DFT results

According to DFT (r2SCAN), the (101) surface of HfTiSi (P4/nmm) (9.9 Å film) has a calculated bandgap of 0.0 eV. At the DD-r2SCANH level, GaInO3 (Cmc21) shows a calculated bandgap of 4.1 eV. Experiment gives GaInO3 (β-Ga2O3 type, C2/m) a band gap of 3.3 eV (approximate). According to DFT (PBEsol), CaO4W (I41/a) has a calculated bandgap of 4.0 eV. According to SCAN, PtS2 (R-3m) has a calculated bandgap of 1.2 eV. Experimentally, PtS2 (P-3m1) has a band gap of 0.7 eV (powder, quoted from Hulliger). According to TM, IrPtRh2 (P4/mmm) has a calculated bandgap of 0.0 eV. At the DFT (r2SCAN) level, hexagonal Gd2O2S (11-20) (film thickness 7.6 Å) shows a calculated bandgap of 2.7 eV. When bulk Gd2O2S (P-3m1) is measured, the optical gap is 4.6 eV (roughly, at an unstated temperature). According to DFT (r2SCAN), HgTe3Zn2 (11-20) (P3m1) (film thickness 6.6 Å) has a calculated bandgap of 1.7 eV. At the HSEsol level, Co3RuV4 (Im-3m) shows a calculated bandgap of 0.0 eV. At the LDA+U level, chalcopyrite CuGaSe2 (110) (I-42d) (film thickness 5.9 Å) shows a calculated bandgap of 0.8 eV. In experiments on bulk CuGaSe2 (chalcopyrite, I-42d), the band gap is 1.68 eV (300 K). According to hybrid DFT (HSE06), a (10-10)-oriented film of Ir3Ti4 (thickness of about 13 Å, with substitution of the outermost Ti by Hf) has a calculated bandgap of 0.0 eV. At the HISS level, AgCu5 (010) (Amm2) (film thickness 7.9 Å) shows a calculated bandgap of 0.0 eV. According to DFT (r2SCAN), Sc6Ag5AuAl6 (P3) has a calculated bandgap of 0.0 eV. At the r2SCAN-L level, AuSn4Sb (C2/c) shows a calculated bandgap of 0.0 eV. According to HISS, a (11-20) film of MgScIr2Ga2 (about 9 Å thick, with Al for the outermost Ga) has a calculated bandgap of 0.0 eV. According to TASK, Cl6Rb2Ta (Fm-3m) has a calculated bandgap of 0.0 eV. According to hybrid DFT (HSE06), the (10-10) surface of Y3RhGa3Sn2 (P-62m) (18.6 Å film) has a calculated bandgap of 0.0 eV.